Computed values

CSi$_{5}$ in No. 12, B$_{\mathrm{Si}}$ defect (site 1 of 3), B doping level: 2.5% by GFN1-xTB (tight binding) -> mean density of states in a window of roughly ±0.4 eV centred on E$_{F}$ 0.181 states/eV per atom
Ag$_{2}$GeS$_{3}$ in No. 36 by DFT (PBE) -> lattice parameter along the a axis 11.97 Å, cell parameter along the b axis 7.047 Å, cell length c 6.541 Å, density 4.629 g cm⁻³, ⟨d$_{NN}$⟩ 2.339 Å, average bond length from Ge to its 4 closest atoms 2.283 Å [experiment: a = 11.79, b = 7.075, c = 6.342 Å (powder XRD refinement, on the paper's own axes), density = 4.82 g/cm³ (orthorhombic, experimental)]
Zr$_{3}$CN in No. 148 by DFT (PBEsol) -> lattice parameter along the a axis 5.656 Å, cell length c 15.81 Å, density 6.820 g cm⁻³, ⟨d$_{NN}$⟩ 2.269 Å, minimum nearest-neighbour distance 2.266 Å
ordered Si$_{0.5}$Ge$_{0.5}$ in No. 45 by GFN1-xTB (tight binding) -> mean density of states in a window of roughly ±0.4 eV centred on E$_{F}$ 0.156 states/eV per atom
ZrNbC$_{2}$ in No. 166, neutral V$_{\mathrm{Zr}}$ defect, 28-atom cell, chemical potentials of the pure elements by DFT (PBEsol) -> ΔE$_{f}$ 7.0 eV
ordered Ca$_{0.5}$Sr$_{0.5}$ZrO$_{3}$ in No. 38 by DFT (PBEsol) -> effective mass of electrons 0.84 m_e
YCu in Pm-3m, (110) surface, 7.3 Å film by PW91 -> electron work function 2.7 eV
CdCl$_{2}$ in No. 166, two-dimensional (2D) nanosheet, thickness of 3 layers by PBEsol+D3(BJ) -> electron affinity χ 3.9 eV
Hf$_{2}$TaC$_{3}$(1 0 0) surface in No. 12, d$_{slab}$ = 20.4 Å by DFT (PBEsol) -> γ$_{surf}$ 1.8 J m-2
orthorhombic MoO$_{3}$, two-dimensional (2D) nanosheet, number of layers: 1 by rev-vdW-DF2 -> electron affinity χ 7.0 eV [experiment: MoO3 (Pnma): electron affinity = 6.4 eV]
BaCuCoAs$_{2}$(1 0 0) surface in No. 119, d$_{slab}$ = 8.3 Å by DFT (PBE) -> γ$_{surf}$ 0.6 J m-2
InCu$_{3}$O$_{2}$(1 0 0) surface in No. 3, d$_{slab}$ = 4.5 Å by DFT-LDA -> electron affinity χ 5.1 eV
ordered Mg$_{0.5}$Cd$_{0.5}$Te(11$\bar{2}$0) surface in No. 156, d$_{slab}$ = 6.9 Å by DFT-LDA -> electron affinity χ 3.7 eV
TiNb3Co8 in P-4m2, neutral Nb vacancy (next to 12 Co and 4 Nb), 24-atom cell by DFT (PBEsol) -> mean density of states in a window of roughly ±0.4 eV centred on E$_{F}$ 1.415 states/eV per atom
TiSn$_{3}$S$_{7}$Se in No. 8 by PET-OMat-S+D3(BJ) (machine-learned potential) -> Voigt–Reuss–Hill shear modulus 22.10 GPa, E$_{Hill}$ 55.57 GPa, ν$_{VRH}$ 0.257
ReRu in No. 166 by DFT-LDA -> mean density of states in a window of roughly ±0.4 eV centred on E$_{F}$ 0.949 states/eV per atom
Cu3AlIn2O6 in C2/m, (010) surface, 14.2 Å film by DFT (PBEsol) -> VBM depth below vacuum 4.2 eV
MgCdSe2 in I-42d, neutral Mg vacancy, 32-atom cell by DFT (PBE) -> calculated widest DOS gap near the Fermi level E$_{F}$ 1.512 eV, calculated highest occupied to lowest unoccupied eigenvalue gap 0.000 eV
ordered GaP$_{0.5}$As$_{0.5}$(11$\bar{2}$0) surface in No. 156, d$_{slab}$ = 5.9 Å by DFT (PBE) -> electron affinity χ 4.5 eV
cristobalite-type GeO$_{2}$(1 0 0) surface in No. 92, d$_{slab}$ = 7.5 Å by DFT (PBEsol) -> VBM depth below vacuum 7.5 eV
Cd$_{2}$PCl, thin (11$\bar{2}$0)-oriented layer, ca. 9 Å thick, in the ordered crystal's own setting, outermost P sites occupied by As by HSE06@PBE -> VBM depth below vacuum 5.6 eV
ordered Cu$_{2}$Sb$_{0.5}$As$_{0.5}$ in No. 99, neutral V$_{\mathrm{Cu}}$ defect (next to 2 As, 8 Cu and 2 Sb), 24-atom cell, chemical potentials of the pure elements by PET-OMAD-S (machine-learned potential) -> ΔE$_{f}$ 0.2 eV
orthorhombic IrSi by DFT-LDA -> mean density of states in a window of roughly ±0.4 eV centred on E$_{F}$ 0.370 states/eV per atom
WRuO$_{4}$ in No. 65 by DFT (PBEsol) -> lattice parameter along the a axis 6.764 Å, cell parameter along the b axis 6.843 Å, cell length c 2.782 Å, density 8.999 g cm⁻³, ⟨d$_{NN}$⟩ 1.958 Å, minimum nearest-neighbour distance 1.927 Å